Calculated properties

PdTe2 (P-3m1), iridium-for-palladium substitution, doped with 11.1% iridium; PBEsol; near-Fermi-level density of states (DOS, window half-width ≈ 0.4 eV): 0.462 states/eV per atom
RuRhAlSi (F-43m), neutral aluminum on the silicon site, 32-atom simulation cell, with respect to the elemental phases; mBEEF (remark: doubtful: it includes the strain energy of another functional's geometry); defect formation enthalpy ΔHf: -1.49 eV
Mg2CuGaSe4 (I-42m); HSE06; calculated largest spacing between adjacent energy levels near the Fermi level: 2.227 eV; calculated E_LUMO − E_HOMO: 2.227 eV
BaCaAg2Zn2 (11-20) (P-3m1), 9.3 Å thin film; r2SCAN; E_surf: 0.71 J m-2
Lu5Ga3O (Fmmm); PBEsol; near-Fermi-level density of states (DOS, window half-width ≈ 0.4 eV): 0.530 states/eV per atom
SrPdRhGe2 (P4/nmm), neutral missing rhodium atom, simulation box of 30 atoms; rev-vdW-DF2; near-Fermi-level density of states (DOS, window half-width ≈ 0.4 eV): 0.499 states/eV per atom
Yb2Sb4O8BrCl (I4/mmm); SevenNet-0 (machine-learned potential); maximum zone-centre vibrational frequency of the computational cell: 498.3 cm^-1; formation energy referenced to the P4/mmm phases of YbSb2O4Br and YbSb2O4Cl: 0.950 meV atom⁻¹
Ag4Zn5Al (110) (P4/mmm), 7.9 Å thin film; AM05; workfunction: 3.95 eV
In2S3 (Cmc21), ultrathin sheet, 1L; HSEsol (remark: doubtful); orientationally averaged effective hole mass (harmonic average): 1.433 m_0
Ag2In2Sn (P4/mbm); PBEsol; V/N: 21.8 Å3/atom
SrRh2O6 (P-31m), ruthenium-for-rhodium substitution, sublattice concentration 1/6; PBEsol; lattice parameter along the a axis: 5.205 angstrom; c: 5.140 angstrom; mean distance between the dopant and its 6 nearest neighbours: 1.899 angstrom; change in average atomic volume: -0.003 %
Nb2GaC MAX phase (P63/mmc); PBEsol; V/N: 14.2 Å3/atom
Mg2Si (111) (Fm-3m), 3.7 Å thin film; r2SCAN+rVV10; E_surf: 0.80 J m-2
W3Mo2S7Se3 (Cm), nitrogen-for-sulfur substitution (site 5 of 7), sublattice concentration 1/14; HSE06+D3(BJ) (remark: doubtful: it includes the strain energy of another functional's geometry); substitution energy E_sub: 2.11 eV
Y3Ru2Ge4 (010) (C2/m), 4.3 Å thin film; HSE06 (remark: doubtful: the k-mesh, or the interpolation on it, may be too coarse); near-Fermi-level density of states (DOS, window half-width ≈ 0.2 eV): 0.621 states/eV per atom
RbKCa2Sb2 (P4mm), neutral missing rubidium atom, simulation box of 24 atoms; r2SCAN; average outward movement of the atoms coordinating the defect site: 0.001 angstrom; maximum host-atom displacement: 0.132 angstrom
Sc4BiTe2Se (P2/m), neutral boron interstitial, 32-atom simulation cell, with respect to the elemental phases; HSE06 (remark: doubtful: it includes the strain energy of another functional's geometry); defect formation enthalpy ΔHf: 2.12 eV
IrPS3Se (C2/m); HSE06+D3; lattice parameter along the a axis: 11.33 angstrom; lattice parameter b: 7.406 angstrom; c: 6.044 angstrom; crystallographic density Dx: 5.229 g/cm³; average nearest-neighbour interatomic distance: 2.131 angstrom; β (conventional cell): 93.74 degrees
AgMnO2 (C2/m); SCAN+rVV10 (remark: not the ground state); calculated largest spacing between adjacent energy levels near the Fermi level: 0.379 eV; calculated E_LUMO − E_HOMO: 0.379 eV; vs lab value: band gap = 1.43 eV (powder, indirect optical transition)
La2Te5 (P21/m), P substituting for Te (site 5 of 5), 1 in 20; r2SCAN+D4 (remark: doubtful: it includes the strain energy of another functional's geometry); substitution energy E_sub: 1.05 eV
Mg6VFeO8 (P4/mmm), neutral vanadium on the magnesium site (site 3 of 3), simulation box of 32 atoms; r2SCAN (remark: doubtful: the cells may differ in a second way, such as a distortion that only some of them made, so their differences needn't come from the stated change); near-Fermi-level density of states (DOS, window half-width ≈ 0.4 eV): 0.190 states/eV per atom; near-EF spin polarization: 32.12 %
Sc2MnRh3 (010) (Cmmm), 6.6 Å thin film; PBEsol+DMFT; largest screened d-shell local moment in the paramagnetic phase: 3.702 μB; max. d-shell μ_inst: 3.846 μB
TaNbCrRu (P4mm), (110) surface, 8.7 Å film; HSE06; calculated electronic band gap: 0.00 eV
Sr2ZnIn2 (C2/m), neutral missing indium atom (next to 2 Zn), simulation box of 30 atoms; r2SCAN+SOC; near-Fermi-level density of states (DOS, window half-width ≈ 0.4 eV): 0.621 states/eV per atom
Tl3Sb2AsTe6 (C2/m); Hartree-Fock; calculated electronic band gap: 4.28 eV
Al5P2Sb3 (100) (Imm2), 4.2 Å thin film; HSE06; calculated minimum direct energy gap: 2.368 eV
1T-TiSe2; rev-vdW-DF2; near-Fermi-level density of states (DOS, window half-width ≈ 0.4 eV): 0.409 states/eV per atom
LuCuSi (P63/mmc), (11-20) surface, 6.1 Å film; r2SCAN+SOC (remark: doubtful: it includes the strain energy of another functional's geometry); E_surf: 1.91 J m-2
HfZrCN (P3m1); r2SCAN; near-Fermi-level density of states (DOS, window half-width ≈ 0.4 eV): 0.237 states/eV per atom
V5IrGa2 (I4/mmm); SevenNet-0 (machine-learned potential) (remark: doubtful: it relaxed to a cell whose proportions differ from the given one's by over 8%); K0: 193 GPa
Zr4CN (110) (I41md), 8.1 Å thin film; optB88-vdW; calculated electronic band gap: 0.00 eV
Au3GaSn (P21/m), (100) surface, 10.9 Å film; r2SCAN+SOC; near-Fermi-level density of states (DOS, window half-width ≈ 0.2 eV): 0.322 states/eV per atom